{"compound": "Ni₃Te₂(010) surface", "space_group": "#11", "system": "3.7 Å thin film", "method": "PBE", "electron work function [eV]": 4.46}
{"compound": "WN", "space_group": "#194", "system": "neutral tungsten vacancy (site 1 of 2), in the nitrogen-rich limit, using a cell of 32 atoms", "method": "PET-OMAD-S (machine-learned potential)", "formation energy E_f [eV]": -1.81}
{"compound": "NbSiC₂(112̄0) surface", "space_group": "#186", "system": "6.4 Å thin film", "method": "PBEsol", "specific surface energy [J m⁻²]": 1.65}
{"compound": "La₂LuYO₆", "space_group": "#6", "method": "PBEsol", "remark": "doubtful", "mh* (harmonic average over directions) [m_e]": 5.187}
{"compound": "Nb₂CN(112̄0) surface", "space_group": "#156", "system": "6.5 Å thin film", "method": "PBEsol", "average nearest-neighbour interatomic distance [angstrom]": 1.978, "film thickness t from the outermost nuclear positions [angstrom]": 4.946, "shortest nearest-neighbor distance [angstrom]": 1.942}
{"compound": "beta-CuGaO₂", "system": "neutral oxygen vacancy (site 2 of 2), 32-atom supercell, referenced to the pure elements", "method": "PBE+D3(BJ)", "remark": "doubtful: it includes the strain energy of another functional's geometry", "formation energy E_f [eV]": 2.12}
{"compound": "PdNiGe₂", "space_group": "#26", "method": "r²SCAN", "remark": "doubtful: it includes the strain energy of another functional's geometry", "E_f [eV/atom]": -0.33}
{"compound": "Si5GeN8", "space_group": "Pm", "system": "Al substituting for Si (site 1 of 5), 1 in 10", "method": "PBE", "remark": "doubtful: the moment doesn't fit the electron count, so bands are partly filled on this k-mesh", "net magnetic moment of the simulation cell (spin only) [μ_B]": 0.744, "largest atomic spin magnetic moment [μ_B]": 0.129}
{"compound": "Pt₄InSb", "space_group": "#12", "method": "PET-OMAD-S (machine-learned potential)", "remark": "without LO-TO splitting", "highest phonon wavenumber at q = 0 (without LO–TO splitting) [cm⁻¹]": 214}
{"compound": "Y₂TaSbO₈", "space_group": "#3", "method": "PW91", "E_f [eV/atom]": -2.95}
{"compound": "CdZnSSe", "space_group": "P3m1", "system": "(11-20) surface, 6.1 Å film", "method": "PBE", "specific surface energy [J m⁻²]": 0.23}
{"compound": "PtInAl", "space_group": "#216", "system": "neutral platinum vacancy, 24-atom supercell, referenced to the pure elements", "method": "MACE-MPA-0 (machine-learned potential)", "formation energy E_f [eV]": 2.11}
{"compound": "ordered Hf₀.₅Zr₀.₅N", "space_group": "#187", "system": "neutral hafnium vacancy, 36 atoms per supercell", "method": "PBEsol", "near-Fermi-level density of states (DOS, window half-width ≈ 0.4 eV) [states/eV per atom]": 0.262}
{"compound": "beta-GaN", "system": "tin atom occupying a gallium lattice site, 1 out of 16", "method": "rSCAN", "remark": "doubtful: it includes the strain energy of another functional's geometry", "energy of substitution [eV]": 2.91}
{"compound": "joegoldsteinite (MnCr₂S₄)", "system": "neutral manganese vacancy, 28 atoms per supercell", "method": "PBE", "remark": "not the ground state", "net magnetic moment of the simulation cell (spin only) [μ_B]": 37, "largest atomic spin magnetic moment [μ_B]": 3.986}
{"compound": "Nb₂SC MAX phase", "method": "PBEsol", "lattice parameter a [angstrom]": 3.270, "unit-cell parameter c [angstrom]": 11.56, "lab value": "a = 3.279, c = 11.49 Å (293 K, powder XRD)"}
{"compound": "CrF₃", "space_group": "#167", "system": "neutral interstitial hydrogen, 32 atoms per supercell", "method": "revPBE", "net magnetic moment of the simulation cell (spin only) [μ_B]": 25, "largest atomic spin magnetic moment [μ_B]": 2.512}
{"compound": "Ag3O4", "space_group": "P21/c", "system": "(010) surface, 9.2 Å film", "method": "PBE+D3(BJ)", "near-Fermi-level density of states (DOS, window half-width ≈ 0.2 eV) [states/eV per atom]": 0.601}
{"compound": "ordered NaCl₀.₇₅Br₀.₂₅", "space_group": "#71", "system": "biaxially strained by -0.75% in the (100) plane", "method": "PBE", "lattice parameter a [angstrom]": 5.738, "lattice parameter b [angstrom]": 5.802, "unit-cell parameter c [angstrom]": 11.45}
{"compound": "CoCuAl(100) surface", "space_group": "#107", "system": "7.2 Å thin film", "method": "PBE", "specific surface energy [J m⁻²]": 2.09}
{"compound": "orthorhombic MnP(100) surface", "system": "5.2 Å thin film", "method": "PBE", "specific surface energy [J m⁻²]": 2.35}
{"compound": "ordered Hf₀.₇₅Zr₀.₂₅N", "space_group": "#221", "system": "neutral nitrogen vacancy (next to 4 Hf and 2 Zr), 32-atom supercell, referenced to the pure elements", "method": "PBEsol", "formation energy E_f [eV]": 3.48}
{"compound": "InGa₂AsSb₂(112̄0) surface", "space_group": "#156", "system": "8.8 Å thin film", "method": "PBE", "average nearest-neighbour interatomic distance [angstrom]": 2.616, "film thickness t from the outermost nuclear positions [angstrom]": 7.740, "shortest nearest-neighbor distance [angstrom]": 2.461}
{"compound": "Al₂B₄PN₅", "space_group": "#21", "method": "MACE-MPA-0 (machine-learned potential)", "mean atomic volume [Å³/atom]": 8.5}